With DFT (PBE), we obtain for SnGeSi6 [R3m] (biaxially strained by +1.2% in the (0001) plane) a volume of 22.9 Å³ per atom.
In the lab, unstrained VN (Fm-3m) shows a volume of 8.77 Å³/atom (diffraction). Calculations on VN [P6_3/mmc] (biaxially strained by +0.5% in the (0001) plane) with DFT (PBE) yield a volume of 8.7 Å³ per atom.
Calculations on TaNbCN [R3m] with DFT (PBEsol) yield a volume of 10.8 Å³ per atom.
Calculations on tau-AlMn [P4/mmm] with DFT-LDA yield a volume of 12.3 Å³ per atom.
Experiment gives IrGa (Pm-3m) a volume of 13.55 Å³/atom (diffraction). With DFT (r2SCAN), we obtain for CsCl-type IrGa [Pm-3m] a volume of 13.9 Å³ per atom.
With DFT (PBEsol), we obtain for Sn2Ge5Si5 [Pm] a volume of 23.4 Å³ per atom.
In the lab, InBr (Cmcm) shows a volume of 32.67 Å³/atom (diffraction). With DFT (r2SCAN), we obtain for InBr [Cmcm] a volume of 32.6 Å³ per atom.
Calculations on SrNb3S6 [R3m] with DFT (PBE) yield a volume of 19.7 Å³ per atom.
Calculations on GaSc2Al3N6 [Amm2] with PET-OMAD-S+D3(BJ) (machine-learned potential) yield a volume of 9.3 Å³ per atom.
Experimentally, unstrained InSb (F-43m) has a volume of 34.12 Å³/atom (diffraction). Calculations on wurtzite InSb [P63mc] (+2% biaxial strain in the (0001) plane) with DFT (PBEsol) yield a volume of 35.5 Å³ per atom.
Experiment gives Rh (Fm-3m) a volume of 13.75 Å³/atom (diffraction). Calculations on Rh with WC yield a volume of 13.7 Å³ per atom.
With DFT (PBEsol), we obtain for LiVP3O10H [C2] a volume of 14.7 Å³ per atom.
With PET-MAD-S 1.6 (machine-learned potential), we obtain for Mg3F2Br4 [I4/mmm] (biaxially strained by -1.2% in the (001) plane) a volume of 24.8 Å³ per atom.
Calculations on MgCd3S4 [Amm2] (uniaxial strain ε = -3% along [001]) with DFT-LDA yield a volume of 23.2 Å³ per atom.
Experimentally, BiPd (P63/mmc) has a volume of 22.04 Å³/atom (diffraction). With PET-MAD-S 1.6 (machine-learned potential), we obtain for BiPd [Pm-3m] a volume of 21.3 Å³ per atom.
Experiment gives CsGeI3 (R3m) a volume of 42.79 Å³/atom (293 K, diffraction). With DFT (PBEsol), we obtain for CsGeI3 [Pnma] a volume of 39.6 Å³ per atom.
Calculations on InAl2AsBi2 [Cm] with PET-MAD-S 1.6 (machine-learned potential) yield a volume of 30.6 Å³ per atom.
Experiment gives unstrained MgCo6P4 (P-6m2) a volume of 11.62 Å³/atom (diffraction). With DFT (PBEsol), we obtain for MgCo6P4 [P-6m2] (uniaxial strain ε = +2% along [0001]) a volume of 11.1 Å³ per atom.
When NiSb2 (Pnnm) is measured, the volume is 19.00 Å³/atom (diffraction). With DFT (PBEsol), we obtain for NiSb2 [Pnnm] a volume of 20.6 Å³ per atom.
With MACE-MPA-0 (machine-learned potential), we obtain for Pt3NiSi4 [Pm] (biaxially strained by -1.5% in the (001) plane) a volume of 14.3 Å³ per atom.
With PET-MAD-S 1.6 (machine-learned potential), we obtain for SrHfO3 [Imma] (-1.5% biaxial strain in the (001) plane) a volume of 13.4 Å³ per atom.
Calculations on GeSi2O6 [C222] with MACE-MPA-0+D3(BJ) (machine-learned potential) yield a volume of 14.6 Å³ per atom.
Measurements on unstrained SiC (27-layer polytype, R3m) find a volume of 10.34 Å³/atom (diffraction). Calculations on 4H-SiC (uniaxial strain ε = +2.4% along [1-100]) with DFT (PBEsol) yield a volume of 10.5 Å³ per atom.
Calculations on CuNi3O2F6 [P2_1/c] with PBE+U yield a volume of 11.4 Å³ per atom.